First-principles data

AgIn5 (I4/mcm), at 3 GPa
functional: HSE12
remark: doubtful
density of states within about 0.4 eV of the Fermi level: 0.284 states/eV per atom

orthorhombic ZnNi$_5$ (Cmmm, no. 65), +1.5% [100] uniaxial strain
functional: DFT (r2SCAN)
magnetic moment: 0.43 μB per atom

W2Mo2SSe7 (P3m1), +1.5% biaxial strain in the (0001) plane
functional: r²SCAN+rVV10
strain normal to the (0001) plane: -0.678 %

orthorhombic AgNCO (Cmcm, no. 63)
functional: rVV10
theoretical smallest direct gap: 2.091 eV

orthorhombic Cu$_3$AuMg$_6$ (Amm2, no. 38)
functional: DFT (r2SCAN)
volume: 17.0 Å³ per atom

cubic Cu$_3$CaTe$_4$ (P$\bar{4}$3m, no. 215)
functional: DFT (LDA)
formation energy: -0.16 eV per atom

rubidium calcium chloride (P4/mbm, no. 127), lattice parameters set to RbSrCl3 values
functional: DFT-PBEsol
remark: doubtful
hole mass (harmonic mean over directions): 1.980 m_e

ZnS (P63/mmc)
functional: DFT-PBEsol
onset of strong absorption (10 per μm): 3.002 eV
reflectance at 589 nm: 20.57 %
refractive index at 589 nm: 2.660
extinction coefficient at 589 nm: 0.036
refractive index at 193 nm: 2.181
extinction coefficient at 193 nm: 1.900
measured: ZnS (β, cubic, F-43m): refractive index = 2.368 (single crystal, at 589 nm)

monoclinic C$_6$H$_4$BClF$_3$NO$_2$ (C2/c, no. 15)
functional: r²SCAN+D3(BJ)-ATM
theoretical band gap: 4.17 eV

Cr2N (Pbcn)
functional: DFT (r2SCAN)
bulk modulus: 301 GPa
measured: Cr2N (P-31m): bulk modulus = 275 GPa (powder, synchrotron X-ray diffraction in a diamond anvil cell)

VGe2 (P6222), +1% biaxial strain in the (0001) plane
functional: PBEsol+DMFT
largest lasting moment of a d shell in the paramagnet: 0.305 μB
largest instantaneous moment of a d shell: 1.917 μB
mass enhancement of the quasiparticles: 1.306

tetragonal CuGe$_4$Se$_3$Te$_2$ (I4mm, no. 107)
functional: DFT (LDA)
density of states within about 0.2 eV of the Fermi level: 0.389 states/eV per atom

trigonal Rb$_2$AgCrI$_6$ (P$\bar{3}$m1, no. 164), collinear AFM, moments changing sign from one (0001) plane to the next
functional: DFT-PBEsol
magnetic moment: 0.00 μB per atom

trigonal Pb$_5$SnSe$_6$ (P$\bar{3}$m1, no. 164), +3% [0001] uniaxial strain
functional: N12-SX
theoretical band gap: 0.46 eV

rhombohedral MgLuPd$_4$In$_2$ (R$\bar{3}$m, no. 166)
functional: DFT (r2SCAN)
formation energy: -0.79 eV per atom

tetragonal PdSi$_2$ (I4/mmm, no. 139)
functional: DFT (r2SCAN)
formation energy: 0.13 eV per atom